sodium lithium zinc sulfide (Na3LiZn2S4) [Imm2, No. 44] was studied in LAK, where its mean electron effective mass equals 0.28 m_e. indium scandium oxide (InScO3) [R32, No. 155] was studied in SevenNet-0 (machine-learned potential), where its shear modulus (Hill average) equals 59.67 GPa, its Young's modulus (Hill average) equals 159.1 GPa, its elastic constant C11 equals 256.9 GPa, its elastic constant C12 equals 140.6 GPa, its elastic constant C13 equals 111.0 GPa and its elastic constant C33 equals 209.9 GPa. Within TPSS, barium aluminum tantalum oxide (Ba2AlTaO6) [P4/mmm, No. 123] (+5.4% shear strain between [100] and [001]) (remark: doubtful) is found to have a hole mass (harmonic mean over directions) of 1.494 m_e. t-Te was studied in PBE+D3(BJ), where its volume equals 32 Å³/atom. In the lab, Te (P3221) shows a volume of 33.99 Å³/atom (diffraction). Lu2Si2O7 [P21/m] was studied in r²SCAN+D3(BJ), where its mean electron effective mass equals 0.45 m_e. Within HSE06@PBE, cadmium tin oxide (CdSnO3) [C2/m, No. 12] (-1% biaxial strain in the (001) plane) is found to have a computed smallest direct gap of 2.109 eV. Experiment gives unstrained CdSnO3 (Pnma) a band gap of 3.0 eV (powder). Within PBE, a sheet of SnGeSb4Te8 (+0.8% uniaxial strain in its plane, at right angles to a shortest lattice vector) is found to have an energy relative to the unstrained cell of 0.319 meV/atom and a uniaxial stress, positive in tension of 0.586 N/m. potassium iron titanium oxide (K3FeTi7O17) [Cm, No. 8] was studied in PBE+U, where its volume equals 13 Å³/atom. intermetallic TaW [Cmme, No. 67] was studied in MACE-MPA-0 (machine-learned potential) (remark: without LO-TO splitting), where its highest zone-center phonon frequency equals 176 cm-1. HgGaS2Cl [P2/m] was studied in MACE-MPA-0 (machine-learned potential), where its volume equals 25 Å³/atom. Within rSCAN, hafnium zirconium titanium nitride (Hf2ZrTiN4) [Cm, No. 8] (+3% biaxial strain in the (010) plane) is found to have a density of states within about 0.2 eV of the Fermi level of 0.348 states/eV per atom. Within PET-OMat-S (machine-learned potential), intermetallic MnFe2Co [Cmmm, No. 65] (+1.5% biaxial strain in the (100) plane) is found to have an energy relative to the unstrained cell of 3.498 meV/atom and a mean in-plane stress, positive in tension of 3.331 GPa. Within LDA, Pb5S4Se [I4/mmm] is found to have a formation energy of -0.6 eV/atom. LaScAl2O6 [P4/mmm] was studied in PET-MAD-S 1.6 (machine-learned potential), where its volume equals 10 Å³/atom. Within PBEsol, intermetallic Li2Sn [Fm-3m, No. 225] is found to have a density of states within about 0.2 eV of the Fermi level of 0.638 states/eV per atom and a mean Fermi velocity of 6.599 10⁵ m/s. Within PET-OMat-S (machine-learned potential), intermetallic PdCo3 [R-3m, No. 166] is found to have a shear modulus (Hill average) of 88.11 GPa, a Young's modulus (Hill average) of 228.1 GPa, an elastic constant C11 of 334.6 GPa, an elastic constant C12 of 134.3 GPa, an elastic constant C13 of 96.03 GPa and an elastic constant C33 of 341.7 GPa.